First-principles data

NiO (P42/mmc); DFT (LDA); lowest ω_opt(Γ) (< 0 if imaginary): 219.0 cm^-1
ordered CdSe0.5Te0.5 (P3m1), (0001) biaxial strain, ε = +3%; GW (G0W0 from PBE); computed lowest direct bandgap: 0.855 eV
Al3Pt2 (P-3m1); DFT-PBE; heat of formation: -0.99 eV atom⁻¹ [experiment: formation enthalpy -475 kJ/mol (quoted from the de Boer and Pretorius compilations)]
ZnCr3N (Pm-3m); DFT-PBE (remark: doubtful: a missing or small moment may come from starting with too little spin, or none); N(E) within ~0.4 eV of E_F: 1.113 states/eV per atom
Tl2CsScF6 (I4/m), at 8 GPa; DFT-r2SCAN; relative change in volume ΔV/V_0: -13.81 %
In4SbBi3 (Amm2), uniaxial [010] strain of +0.8%; DFT-PBEsol; unit cell dimension a: 4.814 Å; length of lattice vector b: 9.898 Å; cell parameter along the c axis: 9.701 Å; density ρ: 8.680 g/cm^3; mean nearest-neighbour distance: 3.071 Å; shortest center-to-vertex distance in the Sb coordination polyhedron: 3.014 Å
Hg2SbCl (R3m); DFT-PBE; heat of formation: -0.21 eV atom⁻¹
ordered MoS1.5Se0.5 (C2/m); PBE+D3(BJ); shortest center-to-vertex distance in the S coordination polyhedron: 2.396 Å; longest S–neighbour distance in the first coordination sphere: 2.404 Å
LiNbO3-type MgSiO3, uniaxial [0001] strain of +3%; DFT-PBE; static relative permittivity: 14.6 [experiment: unstrained MgSiO3 (phase not stated): static permittivity 6 (ceramic, at 1 MHz)]
SnCo2Er6 (Immm); DFT-PBE; unit cell dimension a: 9.383 Å; length of lattice vector b: 9.494 Å; cell parameter along the c axis: 9.863 Å
TiSrO3 (Amm2), (010) biaxial strain, ε = +2%; rigid-ion Morse (force field) (remark: doubtful); mean atomic volume: 12.4 Å³ per atom [experiment: unstrained TiSrO3 (Pm-3m): volume 11.91 Å³/atom (diffraction)]
MoVCrO7 (P-1); DFT-r2SCAN; maximum local spin moment: 2.800 μB
CdZn2Mg3O6 (P31m); DFT-PBEsol (remark: doubtful); static relative permittivity: 8.0
GaBP2 (P-4m2), using the InBP2 cell parameters; revPBE (remark: without LO-TO splitting); highest Γ-point phonon frequency: 584 cm^-1
trigonal Ge2Sb2Te5; rev-vdW-DF2; mean atomic volume: 30.1 Å³ per atom
NiCo (P4/nmm); DFT-PBEsol; N(E) within ~0.2 eV of E_F: 1.268 states/eV per atom; electron spin polarization in an energy window around E_F: -74.89 %; maximum local spin moment: 1.627 μB [experiment: NiCo (alloy, Fm-3m): ordered moment 1.8 μB (for Co, neutron diffuse scattering)]